First-principles data

trigonal PaO2Cl (space group P-3m1, no. 164) was studied in r2SCAN meta-GGA, where its calculated band gap equals 2.57 eV.
hexagonal BiBaLi (space group P63/mmc, no. 194) was studied in HSE06 with spin-orbit coupling, where its calculated band gap equals 0.51 eV.
Within HSE06+D3, orthorhombic CuSbSCl2 (space group Cmcm, no. 63) is found to have a calculated band gap of 1.49 eV.
Within r2SCAN+U, NaVMoO6 (space group Cm) is found to have a calculated band gap of 3.22 eV.
orthorhombic BiLiSCl2 (space group Cmcm, no. 63) was studied in HSE06 hybrid DFT, where its calculated band gap equals 3.13 eV.
Within GW (G0W0@HSE06), triclinic Ba4Se2H2F8 (space group P-1, no. 2) is found to have a calculated band gap of 4.53 eV.
monoclinic V3O7 (space group P21/m, no. 11) was studied in r2SCAN+U, where its calculated band gap equals 0.33 eV.
trigonal Bi2BaO6 (space group P-31m, no. 162) was studied in HSE06 hybrid DFT, where its calculated band gap equals 2.82 eV. In experiments on it, the optical gap is 1.93 eV (diffuse reflectance).
rhombohedral NbLi4Se2Cl3 (space group R-3m, no. 166) was studied in HSE06 hybrid DFT, where its calculated band gap equals 1.46 eV.
Within HSE06 hybrid DFT, cubic AlNaC (space group F-43m, no. 216) is found to have a calculated band gap of 1.72 eV.
Within DD-RSH-CAM with spin-orbit coupling, hexagonal SnKAs (space group P63mc, no. 186) is found to have a calculated band gap of 1.03 eV. Measurements on SnKAs (P63mc) find an optical gap of 0.65 eV (from a Tauc plot for an indirect gap, at an unstated temperature, by diffuse reflectance).
Within HSE06 hybrid DFT, tetragonal ZnMgGeSe4 (space group I-4, no. 82) is found to have a calculated band gap of 2.87 eV.
Within an optimally tuned hybrid with spin-orbit coupling, baddeleyite-type HfO2 is found to have a calculated band gap of 6.39 eV. As measured, it has a band gap of 6.0 eV (monoclinic, approximate).
hexagonal AuCaAs (space group P63/mmc, no. 194) was studied in DFT (PBE), where its calculated band gap equals 0.00 eV.
Within r2SCAN meta-GGA, tetragonal Zn2GeS4 (space group I-4, no. 82) is found to have a calculated band gap of 2.42 eV.
monoclinic Zn2Mn2LiP3 (space group Cm, no. 8) was studied in HSE06 hybrid DFT, where its calculated band gap equals 1.50 eV.
monoclinic NbZrO3N (space group P21, no. 4) was studied in r2SCANh, where its calculated band gap equals 3.60 eV.
monoclinic NiMo (space group P21/m, no. 11) (spin-paired calculation) was studied in r2SCAN meta-GGA, where its calculated band gap equals 0.00 eV.
cubic MgRa2TeO6 (space group Fm-3m, no. 225) was studied in HSE06 hybrid DFT, where its calculated band gap equals 3.57 eV.
Within HSE06 hybrid DFT, monoclinic DyLiO2 (space group P21/c, no. 14) (remark: 4f levels left out) is found to have a calculated band gap of 5.59 eV.
Within HSE06 hybrid DFT, Cs2YGaBr6 (space group Fm-3m) is found to have a calculated band gap of 3.79 eV.
Within DD-r2SCANH with spin-orbit coupling, hexagonal TlNaS2 (space group P63/mmc, no. 194) is found to have a calculated band gap of 1.74 eV.
Within r2SCAN+rVV10, monoclinic CuPb2O2Br (space group C2/m, no. 12) is found to have a calculated band gap of 1.94 eV.
Within DFT (PBE), KSi2O2F5 (space group C2) is found to have a calculated band gap of 4.29 eV.
vacancy-ordered double perovskite TiRb2I6 (start: r²SCAN) was studied in GW (G0W0@r2SCAN), where its calculated band gap equals 2.19 eV.
hexagonal GaMgLa (space group P-62m, no. 189) was studied in r2SCAN meta-GGA, where its calculated band gap equals 0.00 eV.
Within HSE06 hybrid DFT, monoclinic IrTeI (space group C2/m, no. 12) is found to have a calculated band gap of 1.40 eV.
Within r2SCANh, tetragonal ordered LiI0.25Cl0.75 (space group I-42m, no. 121) is found to have a calculated band gap of 5.94 eV.
Within HSEsol, cubic Li4GeSe4 (space group P-43m, no. 215) is found to have a calculated band gap of 1.20 eV.
trigonal FeCsGeO4 (space group P321, no. 150) was studied in r2SCAN+U, where its calculated band gap equals 2.14 eV.
monoclinic ReSr2CsO6 (space group Pc, no. 7) was studied in HSE06 hybrid DFT, where its calculated band gap equals 3.45 eV.
Within HSE06 hybrid DFT, rhombohedral ZrNa8O6 (space group R-3, no. 148) is found to have a calculated band gap of 4.35 eV.